First-principles data

FePbTeO6 [P-31m] | DFT-PBEsol | heat of formation: -1.1 eV/atom
hafnium tantalum nitride (Hf4TaN4) [I4/m, tetragonal] | r2SCAN+SOC | heat of formation: -1.6 eV/atom
Ta-Ir-Al compound TaIr3Al2 [P4/mmm, tetragonal] | AM05 (remark: doubtful: it includes the strain energy of another functional's geometry) | heat of formation: -0.8 eV/atom
BaAg2Ga [R-3m] | DFT-PBEsol | heat of formation: -0.3 eV/atom
Ga2AlN2Sb [Imm2, orthorhombic] | DFT-r2SCAN | heat of formation: -0.3 eV/atom
VSn3S6Se2 [C2, monoclinic] | SevenNet-l3i5 (machine-learned potential) | heat of formation: -0.4 eV/atom
Pt-Au-Ag compound PtAu4Ag4 [I4/mmm, tetragonal] | vdW-DF3-opt2 (remark: doubtful: it includes the strain energy of another functional's geometry) | heat of formation: 0.0 eV/atom
Ba-Mg-Ag-Au compound BaMgAg2Au3 [C2, monoclinic] | DFT-HSE06 | heat of formation: -0.4 eV/atom
ordered Mg0.2Hg0.2Zn0.6Te [Imm2, orthorhombic] | WC | heat of formation: -0.3 eV/atom
IrAsTe [Pmn2_1, orthorhombic] | optB88-vdW | heat of formation: -0.2 eV/atom
GeBi2Sb2Te7 [P3m1] | DFT (LDA) | heat of formation: -0.2 eV/atom
Ir-Ni-Cu compound IrNi3Cu4 [Cmm2, orthorhombic] | optB88-vdW (remark: doubtful: it includes the strain energy of another functional's geometry) | heat of formation: 0.1 eV/atom
Hf-Nb-Ir compound Hf3Nb3Ir2 [Pmm2, orthorhombic] | r2SCAN+D3(BJ)-ATM+SOC | heat of formation: -0.5 eV/atom
copper zirconium tin oxide (Cu4ZrSnO6) [Cm, monoclinic] | DFT-PBEsol | heat of formation: -1.2 eV/atom
AgNbN2 [R-3m] | DFT-PBEsol | heat of formation: -0.4 eV/atom
ordered PbS0.5Se0.5 [Pmn2_1, orthorhombic] | PET-OMat-S (machine-learned potential) | heat of formation: -0.6 eV/atom
bismuth lanthanum aluminum oxide (Bi2LaAlO6) [R3, rhombohedral] | MACE-MPA-0+D3(BJ) (machine-learned potential) | heat of formation: -2.3 eV/atom
ordered Cd0.5Zn0.5S0.5Se0.5 [P6_3mc, hexagonal] | DFT-r2SCAN | heat of formation: -0.8 eV/atom
lanthanum osmium copper silicide (La2OsCuSi4) [Amm2, orthorhombic] | SevenNet-0 (machine-learned potential) | heat of formation: -0.7 eV/atom
tin lead sulfide (SnPb4S5) [R-3m, rhombohedral] | MACE-MPA-0 (machine-learned potential) | heat of formation: -0.5 eV/atom
TeAsBr [P3m1, trigonal] | r2SCAN+D3(BJ) | heat of formation: -0.3 eV/atom
CdSe (cadmium selenide) [P6_3/mmc, hexagonal], started as NiAs type | SCAN+rVV10 | heat of formation: -0.5 eV/atom [experiment: CdSe (P63mc): formation enthalpy = -140 kJ/mol (298 K, thermochemical tables)]
CoCl2 (cobalt(II) chloride) [P-3m1, trigonal] | RPA@r2SCAN | heat of formation: -1.0 eV/atom [experiment: CoCl2 (CdCl2 type, R-3m): formation enthalpy = -313 kJ/mol]
W-Ir-Co compound WIr2Co [Ama2, orthorhombic] | DFT-HSE06 (remark: doubtful) | heat of formation: -0.3 eV/atom
Zr2Si3C5 [I-4m2] | DFT-PBEsol | heat of formation: -0.1 eV/atom
Ga3B5N6Sb2 [Pm, monoclinic] | DFT-HSE06 (remark: doubtful: it includes the strain energy of another functional's geometry) | heat of formation: 0.0 eV/atom
NaLa2Se3 [P-3m1] | SevenNet-0 (machine-learned potential) | heat of formation: -1.9 eV/atom
hafnium thallium gallium nitride (Hf4TlGaN2) [P-6m2, hexagonal] | MS1 (remark: doubtful: it includes the strain energy of another functional's geometry) | heat of formation: -1.1 eV/atom
Cs2NaVI6 [P-3m1] | MACE-MPA-0 (machine-learned potential) | heat of formation: -1.2 eV/atom
Ti-Ni-In compound TiNi4In3 [I4/mmm, tetragonal] | RPA@r2SCAN | heat of formation: -0.3 eV/atom
C2H7NS [Cc, monoclinic] | DFT (LDA) (remark: doubtful: it includes the strain energy of another functional's geometry) | heat of formation: -0.3 eV/atom
yttrium arsenide (Y2As) [P4/nmm, tetragonal] | PET-MAD-S 1.6 (machine-learned potential) | heat of formation: -1.1 eV/atom